Calculated properties

cubic BaTiO3 [Pm-3m] / rSCAN / volume 13 Å³/atom; vs experiment: volume 12.89 Å³/atom (diffraction)
ZrHf<sub>4</sub>C<sub>2</sub>N<sub>3</sub> [#44], (001) plane strained biaxially by +0.5% / DFT-PBE / lattice constant a 3.281 Å / lattice constant b 4.612 Å / lattice constant c 16.25 Å / density 11.77 g/cm³ / mean distance to the nearest neighbour 2.277 Å / shortest distance from Zr to its first shell of neighbours 2.306 Å
VMoS<sub>2</sub>Se<sub>2</sub> [#187] / PBE+D3(BJ) / density of states within about 0.2 eV of the Fermi level 0.246 states/eV per atom / spin polarisation near the Fermi level -6.26 % / largest spin moment on one atom 0.778 μB
stannite copper manganese tin sulfide, (110) plane strained biaxially by +2% / MACE-MPA-0 (machine-learned potential) / energy relative to the unstrained cell 5.330 meV/atom / mean in-plane stress, positive in tension 2.050 GPa
In4P3As [R3m], +2% biaxial strain in the (0001) plane / PET-OMAD-S (machine-learned potential) / volume 27 Å³/atom
Ga<sub>2</sub>InScO<sub>6</sub> [#164], [0001]–[1-100] shear strain: +3% / DFT-PBE / calculated band gap 1.9 eV
ordered W<sub>0.5</sub>Mo<sub>0.5</sub>Co<sub>3</sub> [#187], (0001) plane strained biaxially by -0.5% / RPBE / net moment 0.2 μB/atom
Ga2AlAs3 [Imm2] / DFT-PBE / volume 24 Å³/atom
ordered CdS<sub>0.5</sub>Se<sub>0.5</sub> [#123] / DFT-r2SCAN / volume 22 Å³/atom
Na2TaNbO6 [Pmm2] / DFT-PBEsol / calculated smallest direct gap 2.155 eV
SiSeI<sub>2</sub> [#12] / DFT (LDA) / density of states within about 0.2 eV of the Fermi level 0.427 states/eV per atom
MgSnO2 [P4/nmm] / r2SCAN+D3(BJ) / mean electron mass 0.54 m_e